Simulation summary

## cubic cesium lead bromide (Pm-3m, no. 221)
DFT (r2SCAN) results
a: 5.944 Å
mass density: 4.586 g/cc
mean nearest-neighbour distance: 3.218 Å
minimum first-shell distance around Pb: 2.972 Å
first-shell Pb bond distance (max.): 2.972 Å
experimental value: a = 5.87 Å (diffraction); CsPbBr3 (orthorhombic, Pnma): density 4.87 g/cm³ (300 K)

## Al2AsGa2Sb3 (Pm, no. 6)
DFT (r2SCAN) results
a: 7.396 Å
unit-cell parameter b: 4.266 Å
lattice parameter c: 7.399 Å
mass density: 4.780 g/cc
mean nearest-neighbour distance: 2.565 Å
conventional unit cell angle β: 109.5 °

## NiPd2PtSi4 (Pm, no. 6), +1% uniaxial strain along [100]
DFT-PBEsol results
a: 5.502 Å
unit-cell parameter b: 3.466 Å
lattice parameter c: 5.885 Å
mass density: 8.566 g/cc
mean nearest-neighbour distance: 2.375 Å
minimum first-shell distance around Pd: 2.410 Å

## ReS4W (P-6m2, no. 187), at 4.5 GPa
rev-vdW-DF2 results
a: 3.117 Å
lattice parameter c: 11.77 Å
mass density: 8.356 g/cc
mean nearest-neighbour distance: 2.401 Å
minimum first-shell distance around Re: 2.400 Å
first-shell Re bond distance (max.): 2.400 Å

## Be2MgP2 (P-3m1, no. 164), -0.8% uniaxial strain along [11-20]
DFT (LDA) results
a: 3.598 Å
lattice parameter c: 6.138 Å
mass density: 2.528 g/cc
mean nearest-neighbour distance: 2.266 Å
minimum first-shell distance around Be: 2.173 Å
first-shell Be bond distance (max.): 2.205 Å
experimental value: unstrained Be2MgP2 (P-3m1): a = 3.65, c = 6.222 Å (Guinier X-ray powder diffraction)

## Al3MoNiPt (Amm2, no. 38), +1.2% uniaxial strain along [100]
DFT (r2SCAN) results
a: 3.522 Å
unit-cell parameter b: 3.892 Å
lattice parameter c: 12.13 Å
mass density: 8.604 g/cc
mean nearest-neighbour distance: 2.607 Å
minimum first-shell distance around Mo: 2.624 Å

## Na2Se5Si2 (Cmcm, no. 63)
DFT-PBEsol results
a: 13.29 Å
unit-cell parameter b: 13.14 Å
lattice parameter c: 10.86 Å
mass density: 3.482 g/cc
mean nearest-neighbour distance: 2.419 Å
minimum first-shell distance around Na: 2.967 Å
experimental value: Na2Se5Si2 (phase not stated): density 3.44 g/cm³ (orthorhombic, calculated from lattice parameters, X-ray)

## monoclinic B3Ni4, -3% biaxial strain in the (100) plane
DFT-PBE results
a: 6.548 Å
unit-cell parameter b: 4.747 Å
lattice parameter c: 7.612 Å
mass density: 7.692 g/cc
mean nearest-neighbour distance: 1.953 Å
minimum first-shell distance around B: 1.847 Å
experimental value: B3Ni4 (C2/c): a = 6.428, b = 4.88, c = 7.819 Å (crystal structure refinement, on the paper's own axes); unstrained B3Ni4 (monoclinic, C2/c): density 7.43 g/cm³ (theoretical density)

## PtPdSi2 (Pmc21), +2.4% biaxial strain in the (010) plane
DFT-PBE results
a: 3.642 Å
unit-cell parameter b: 5.945 Å
lattice parameter c: 5.759 Å
mass density: 9.524 g/cc
mean nearest-neighbour distance: 2.455 Å
minimum first-shell distance around Pd: 2.468 Å

## WPtP2F2 (P3m1), at 1.5 GPa
rev-vdW-DF2 results
a: 3.204 Å
lattice parameter c: 10.73 Å
mass density: 8.329 g/cc
mean nearest-neighbour distance: 2.327 Å
⟨dNN⟩ (W site, 6-fold coordination): 2.355 Å

## EuO4Tm2 (Pnma, no. 62)
PBE+U results
a: 10.05 Å
unit-cell parameter b: 3.372 Å
lattice parameter c: 11.85 Å
experimental value: a = 9.99 Å (powder X-ray diffraction, on the paper's own axes)

## Ni2AgSn (Fm-3m), +0.8% biaxial strain in the (111) plane
DFT-PBE results
a: 6.213 Å
mass density: 9.527 g/cc
mean nearest-neighbour distance: 2.661 Å
minimum first-shell distance around Sn: 2.658 Å
first-shell Sn bond distance (max.): 2.701 Å
out-of-plane strain ε⊥ for the (111) orientation: -0.592 %